Simulation summary

With r2SCAN, we obtain for silver tetracyanoborate (#215) a V/N of 18.9 Å³ per atom.

With r2SCAN, we obtain for AuTi6Sb (#200) (remark: the magnetic order is undecided) a maximum local moment m_max of 0.21 μB, a saturation magnetization of 0.00 T, an abs(P(EF)) of 0.00 % and a min(E_non-FM) − EFM of -1 meV per magnetic atom.

With r2SCAN+U, we obtain for WMn3O6 (#148) a crystal density of 6.18 g/cc and a decomposition energy (negative if stable) of 14 meV/atom.

Calculations on the (10-10) surface of Zr6PtSb2 (P-62m) with r2SCAN yield an E_surf of 1.65 J/m2.

With PBEsol+DMFT at 600 K, paramagnetic, we obtain for MnSr2O4 (#139) a maximum instantaneous local moment along a single axis (DMFT) of 3.15 μB, a largest PM-state long-lived site magnetic moment along one axis calculated with DMFT of 2.94 μB and a DMFT gap in the paramagnetic phase of 1.4 eV.

With HSE06, we obtain for Mn2SbO2(PO4) (Pnma) a HSE06 band gap reduction on ferromagnetic spin alignment of 0.29 eV and an Eg (HSE06, FM) of 3.48 eV.

Calculations on the (10-13) SnZrCu2 surface (#194) with r2SCAN yield an E_surf of 1.56 J/m2.

With r2SCAN, we obtain for Mn9Nb2Ge8 (#62) (remark: the magnetic order is undecided) a magnetic moment of 0.00 μ_B/atom.

Calculations on AgSbS (#62) with HSE06 yield a calculated energy gap of 0.86 eV.

Calculations on Os2Y2Sr3BaO12 (#201) with HSE06 yield a calculated energy gap of 2.03 eV.

With r2SCAN, we obtain for the (211) CrTa2B2 surface (#127) (NSP calculation) an E_surf of 3.75 J/m2.

With HSE06, we obtain for Lu6Ge4O17 (#13) a calculated energy gap of 5.38 eV.

With r2SCAN, we obtain for the (010) Pb2NaS3 surface (#71) a workfunction of 4.86 eV.

With r2SCAN, we obtain for Y4CoTe (Pnma) a heat of formation of -0.54 eV per atom.

With r2SCAN, we obtain for CoMn3Si4 (#146) an incompressibility of 186 GPa.

With HSE06, we obtain for Hf2BN (#63) a calculated energy gap of 0.00 eV.

Calculations on the (110) CrAlCa2O5 surface (#46) with r2SCAN yield an E_surf of 1.58 J/m2.

With diffusion Monte Carlo on cohesion (with LDA's fixed nodes), we obtain for SrBaF4 (#141) a diffusion Monte Carlo cohesive energy of 5.28 eV per atom.

With HSE06, we obtain for Cd2As2O7 (C2/c) a calculated lowest direct bandgap of 4.02 eV, a crystal density of 5.31 g/cc and a decomposition energy (negative if stable) of -5 meV/atom.

Calculations on the (100) Pd4SrSi surface (#62) with r2SCAN yield a workfunction of 3.63 eV.

With r2SCAN+rVV10, we obtain for CdNa2Cl4 (#55) a magnetic moment of 0.00 μ_B/atom.

Calculations on Sr-åkermanite (Sr2MgSi2O7) (P-421m) with HSE06 yield a calculated energy gap of 6.32 eV. In the lab, it shows an optical gap of 7.29 eV (powder, 10 K, host exciton peak in synchrotron VUV excitation spectrum).

With r2SCAN+rVV10, we obtain for CdMgSeS (#156) a calculated energy gap of 1.95 eV.

With r2SCAN, we obtain for FeMnP2 (#11) an average voltage vs. Li down to 0.05 V of 0.73 V, a specific capacity Q for Li at potentials ≥ 0.05 V of 931 mAh/g and a volumetric change when discharged against lithium to a 0.05 V cut-off of 204 %.